First-principles data

Calculations on GaAlAs$_2$ [P3m1] with PBEsol yield a computed electronic band gap of 0.80 eV.
With LDA, we obtain for ZrMoN$_2$ [P$\bar{3}$m1] (remark: doubtful) an average Fermi velocity of 3.377 10⁵ m/s.
Calculations on FeCoB$_2$ [Pmn2$_1$] with PBEsol yield a lattice parameter a of 2.985 angstrom, a unit cell dimension b of 5.215 angstrom, a unit cell dimension c of 3.924 angstrom, a theoretical density of 7.415 g/cm3, a mean nearest-neighbour distance of 1.952 angstrom and a minimum first-shell coordination distance d$_{min}$ of Co of 2.075 angstrom.
Calculations on Na6LiAuS4 [C2/m] with PET-MAD-S 1.6 (machine-learned potential) yield a G$_H$ of 15.07 GPa and a VRH-averaged elastic modulus E of 38.67 GPa.
With HSE03, we obtain for Cu$_2$SiO$_3$ [Cmc2$_1$] a computed direct band gap of 2.781 eV.
With PBE, we obtain for titanium(IV) oxide [P3$_2$21] a G$_H$ of 14.80 GPa, a VRH-averaged elastic modulus E of 41.64 GPa, a single-crystal elastic constant C11 of 96.68 GPa, a single-crystal elastic constant C12 of 56.71 GPa and a single-crystal elastic constant C13 of 65.61 GPa. Measurements on TiO2 (rutile, P42/mnm) find a shear modulus of 108.1 GPa and a Young's modulus of 283 GPa (ceramic).
Calculations on Zn2SeTe [P3m1] (-1% biaxial strain in the (11-20) plane) with PET-MAD-S 1.6 (machine-learned potential) yield an energy difference ΔE with respect to the unstrained lattice of 1.560 meV/atom and an average in-plane stress (tensile positive) of -1.008 GPa.
With PET-OMAD-S (machine-learned potential), we obtain for WTi2 [I4/mmm] (+1.5% biaxial strain in the (001) plane) an energy difference ΔE with respect to the unstrained lattice of 2.349 meV/atom and an average in-plane stress (tensile positive) of 1.513 GPa.
Calculations on GaAl$_3$B$_2$As$_6$ [Cm] (-1.5% biaxial strain in the (001) plane) with PBE yield a volume of 19.7 Å^3/atom.
Calculations on Zr$_3$GeO$_8$ [Immm] with SevenNet-l3i5 (machine-learned potential) yield a G$_H$ of 84.72 GPa and a VRH-averaged elastic modulus E of 221.7 GPa.
Calculations on Ni$_5$Zn$_4$Sn [P4/mmm] with PET-OMat-S (machine-learned potential) yield a single-crystal elastic constant C11 of 143.1 GPa, a single-crystal elastic constant C12 of 148.2 GPa, a single-crystal elastic constant C13 of 119.9 GPa, a single-crystal elastic constant C33 of 182.3 GPa and a single-crystal elastic constant C44 of 63.34 GPa.
Calculations on GaAlSb$_2$ [R3m] (at 0.5 GPa) with LDA (remark: doubtful: the gap is so narrow that the bands may be crossed or inverted) yield a computed direct band gap of 0.071 eV.
With PBE, we obtain for a nanosheet of ReMoS$_4$ (-0.8% uniaxial strain in its plane, at right angles to a shortest lattice vector) a DOS within ~0.2 eV of E$_F$ of 0.506 states/eV per atom.
With PBE, we obtain for Sc2AlN3 [I4/mmm] (+1% uniaxial strain along [110]) an energy difference ΔE with respect to the unstrained lattice of 0.940 meV/atom and a uniaxial normal stress (compression negative) of 2.968 GPa.
Calculations on Ge$_2$Si$_3$ [C2/m] with r2SCAN yield a minimum first-shell coordination distance d$_{min}$ of Si of 2.354 angstrom and a maximum first-shell bond length around silicon of 2.405 angstrom.
Calculations on Pb$_2$Sn$_2$S$_3$Te [Pmmm] with PBE yield a volume of 28.1 Å^3/atom.
With PBEsol, we obtain for AlGaO$_3$ [R3c] (+2% biaxial strain in the (11-20) plane) a computed direct band gap of 3.648 eV. As measured, AlGaO3 (alloy, R-3c) has a band gap of 6.45 eV (film, XPS energy-loss onset).
Calculations on Pb$_2$LaNbO$_6$ [C2/m] with PBEsol yield a m$_e$* of 0.36 m₀.
Calculations on B2 AuCd (+0.8% biaxial strain in the (001) plane) with revPBE (remark: without LO-TO splitting) yield a highest phonon wavenumber at q = 0 (without LO–TO splitting) of 119 cm⁻¹.
Calculations on Fe$_3$Co$_2$Mn [P4/mmm] (-3% biaxial strain in the (001) plane) with LAK yield a computed electronic band gap of 0.00 eV.
Calculations on baria [Pbcm] (on the lattice of PbO) with HSE06@PBE yield a computed electronic band gap of 3.14 eV. In the lab, unstrained BaO (Fm-3m) shows a band gap of 3.95 eV.
Calculations on spinel dicobalt silicate (-1.5% biaxial strain in the (001) plane) with SevenNet-l3i5 (machine-learned potential) yield an energy difference ΔE with respect to the unstrained lattice of 0.105 meV/atom and an average in-plane stress (tensile positive) of -1.104 GPa.
Calculations on W2GeSiO8 [C2/m] with WC yield a DOS within ~0.4 eV of E$_F$ of 0.305 states/eV per atom.
Calculations on RbFeInF$_6$ [Imma] with r2SCAN yield a largest local magnetic moment (spin contribution) of 3.690 μ_B.